Calculated properties

According to r2SCAN meta-GGA, tetragonal CoPt$_{2}$Pd$_{5}$ (space group I4/mmm) (ferromagnetic (001) planes stacked antiferromagnetically) has a mass density of 13.88 g cm⁻³ and a mean NN distance of 2.712 angstrom.
According to DFT (PBEsol), tetragonal Sc$_{3}$RhCo$_{2}$ (space group I4/mmm) (I4/mmm atomic arrangement with 67% mixed pairs) has a mass density of 6.490 g cm⁻³, a mean NN distance of 2.693 angstrom, an a of 4.411 angstrom and a unit cell dimension c of 18.70 angstrom.
According to r²SCAN+rVV10, Ta2GaCl6 (space group C2/m) has a mass density of 5.141 g cm⁻³, a mean NN distance of 2.553 angstrom, an a of 12.79 angstrom, a unit cell dimension b of 3.317 angstrom, a unit cell dimension c of 10.56 angstrom and a β (conventional cell) of 111.8 degrees.
At the r2SCAN meta-GGA level, Al1 As3 B1 In1 (space group P3m1) (ordered P3m1 structure with 50% unlike-atom pairs) shows a mass density of 4.878 g cm⁻³, a mean NN distance of 2.264 angstrom, an a of 7.827 angstrom and a unit cell dimension c of 9.685 angstrom.
According to r2SCAN meta-GGA, tetragonal ScIrRuB$_{2}$ (space group I$\bar{4}$m2) has a mass density of 9.790 g cm⁻³, a mean NN distance of 2.246 angstrom, an a of 3.825 angstrom, a unit cell dimension c of 8.343 angstrom and a ⟨d$_{NN}$⟩ (Ru site, 4-fold coordination) of 2.199 angstrom.
According to r2SCAN meta-GGA, rhombohedral Ga$_{5}$N$_{2}$As$_{3}$ (space group R3m) has a mass density of 5.555 g cm⁻³, a mean NN distance of 2.171 angstrom, an a of 3.698 angstrom, a unit cell dimension c of 45.54 angstrom and a ⟨d$_{NN}$⟩ (As site, 4-fold coordination) of 2.373 angstrom.
At the r2SCAN meta-GGA level, SrNi2Sn2 (space group I4/mmm) shows a mass density of 6.832 g cm⁻³, a mean NN distance of 2.713 angstrom, an a of 4.462 angstrom, a unit cell dimension c of 10.80 angstrom and a ⟨d$_{NN}$⟩ (Sn site, 4-fold coordination) of 2.515 angstrom.
At the r2SCAN meta-GGA level, hexagonal Y$_{2}$SnN (space group P6$_{3}$/mmc) shows a mass density of 6.199 g cm⁻³, a mean NN distance of 2.633 angstrom, an a of 3.547 angstrom, a unit cell dimension c of 15.27 angstrom and a ⟨d$_{NN}$⟩ (Y site, 3-fold coordination) of 2.433 angstrom.
At the r2SCAN meta-GGA level, Ti3MoCo2Si2Ge (space group Ima2) shows a mass density of 6.548 g cm⁻³, a mean NN distance of 2.416 angstrom, an a of 6.902 angstrom, a unit cell dimension b of 10.86 angstrom and a unit cell dimension c of 6.580 angstrom.
According to DFT (PBEsol), tetragonal LaMn$_{2}$Sn$_{2}$ (space group I4/mmm) (remark: not the ground state) has a mass density of 7.216 g cm⁻³, a mean NN distance of 2.800 angstrom, an a of 4.389 angstrom, a unit cell dimension c of 11.62 angstrom and a ⟨d$_{NN}$⟩ (La site, 8-fold coordination) of 3.416 angstrom.
According to r2SCAN meta-GGA, tetragonal Y$_{2}$Pt$_{5}$P$_{2}$ (space group P4/mmm) has a mass density of 13.23 g cm⁻³, a mean NN distance of 2.558 angstrom, an a of 4.161 angstrom, a unit cell dimension c of 8.809 angstrom and a mean first-shell distance at the Pt site of 2.779 angstrom.
As measured, PbHfS3 (Pnma) has a density of 6.84 g/cm³ (orthorhombic, X-ray density) and a = 8.988, b = 3.739, c = 13.924 Å (diffraction, on the paper's own axes). According to HSE06 hybrid DFT, orthorhombic PbHfS$_{3}$ (space group Pnma) has a mass density of 7.007 g cm⁻³, a mean NN distance of 2.595 angstrom, an a of 7.021 angstrom, a unit cell dimension b of 9.686 angstrom, a unit cell dimension c of 6.717 angstrom and a min. NN distance for Pb of 2.869 angstrom.
As measured, Ca3VN3 (Cmcm) has a = 8.536, b = 10.377, c = 5.064 Å (diffraction, on the paper's own axes). At the r2SCAN meta-GGA level, orthorhombic Ca$_{3}$VN$_{3}$ (space group Cmcm) shows a mass density of 3.175 g cm⁻³, a mean NN distance of 2.079 angstrom, an a of 8.510 angstrom, a unit cell dimension b of 10.35 angstrom, a unit cell dimension c of 5.064 angstrom and a ⟨d$_{NN}$⟩ (Ca site, 5-fold coordination) of 2.559 angstrom.
According to HSE06 hybrid DFT, tetragonal SrHfS$_{3}$ (space group I4/mcm) has a mass density of 5.169 g cm⁻³, a mean NN distance of 2.613 angstrom, an a of 6.801 angstrom, a unit cell dimension c of 10.07 angstrom and a ⟨d$_{NN}$⟩ (S site, 2-fold coordination) of 2.506 angstrom.
According to r2SCAN meta-GGA, monoclinic NbMoSn$_{2}$S$_{8}$ (space group C2/m) has a mass density of 4.148 g cm⁻³, a mean NN distance of 2.458 angstrom, an a of 12.60 angstrom, a unit cell dimension b of 7.494 angstrom, a unit cell dimension c of 6.889 angstrom and a β (conventional cell) of 122.8 degrees.
When Mo (bc cubic, Im-3m) is measured, the density is 10.2 g/cm³ (293 K). At the r2SCAN meta-GGA level, hexagonal Mo (space group P6$_{3}$/mmc) shows a mass density of 9.949 g cm⁻³, a mean NN distance of 2.739 angstrom, an a of 2.739 angstrom, a unit cell dimension c of 4.929 angstrom and a min. NN distance for Mo of 2.739 angstrom.
According to r2SCAN meta-GGA, cubic InCr$_{4}$NiSe$_{8}$ (space group F$\bar{4}$3m) (+1.5% strain applied along the [001] axis) has a mass density of 5.630 g cm⁻³, a mean NN distance of 2.504 angstrom, a shortest In–neighbor distance in the first coordination shell of 2.561 angstrom, a maximum first-shell In–neighbour separation r$_{max}$ of 2.561 angstrom and a ⟨ε$_{⊥}$⟩ of -0.589 %.
At the DFT (PBEsol) level, orthorhombic PdCoPt$_{4}$ (space group Pmmm) shows a mass density of 18.31 g cm⁻³, a mean NN distance of 2.666 angstrom, an a of 2.720 angstrom, a unit cell dimension b of 3.834 angstrom, a unit cell dimension c of 8.224 angstrom and a ⟨d$_{NN}$⟩ (Pt site, 12-fold coordination) of 2.725 angstrom.
According to r2SCAN meta-GGA, tetragonal Pb$_{2}$SnZrO$_{6}$ (space group P4/mmm) has a mass density of 8.537 g cm⁻³, a mean NN distance of 2.216 angstrom, an a of 4.134 angstrom, a unit cell dimension c of 8.197 angstrom and a ⟨d$_{NN}$⟩ (Zr site, 6-fold coordination) of 2.072 angstrom.
According to DFT (PBEsol), RhCu7 (space group Fm-3m) has a mass density of 9.698 g cm⁻³, a mean NN distance of 2.550 angstrom, an a of 7.212 angstrom and a ⟨d$_{NN}$⟩ (Cu site, 12-fold coordination) of 2.550 angstrom.
According to DFT (PBEsol), tetragonal WFeNi$_{6}$ (space group P4/mmm) has a mass density of 11.05 g cm⁻³, a mean NN distance of 2.493 angstrom, an a of 3.551 angstrom, a unit cell dimension c of 7.056 angstrom and a ⟨d$_{NN}$⟩ (W site, 12-fold coordination) of 2.515 angstrom.
According to r2SCAN meta-GGA, hexagonal Ta$_{4}$Al$_{23}$ (space group P6$_{3}$/mmc) has a mass density of 4.829 g cm⁻³, a mean NN distance of 2.713 angstrom, an a of 7.861 angstrom, a unit cell dimension c of 17.28 angstrom and a ⟨d$_{NN}$⟩ (Ta site, 12-fold coordination) of 2.771 angstrom.
At the r2SCAN meta-GGA level, monoclinic V$_{9}$Nb$_{2}$ (space group C2/m) shows a mass density of 6.853 g cm⁻³, a mean NN distance of 2.583 angstrom, an a of 14.46 angstrom, a unit cell dimension b of 4.236 angstrom, a unit cell dimension c of 5.096 angstrom and a β (conventional cell) of 90.49 degrees.
At the r2SCAN meta-GGA level, tetragonal BeZrIrAl (space group P$\bar{4}$2m) shows a mass density of 8.740 g cm⁻³, a mean NN distance of 2.588 angstrom, an a of 6.340 angstrom and a unit cell dimension c of 6.039 angstrom.